Computed values

compound; symmetry; method; volume [Å³ per atom]; expt.
CrB-type SrSi; Cmcm, #63; PBE+D3(BJ); 26.6; volume 27.64 Å³/atom (diffraction)
TiAl2; Cmmm, #65; SevenNet-l3i5 (machine-learned potential); 15.9; volume 16.09 Å³/atom (diffraction)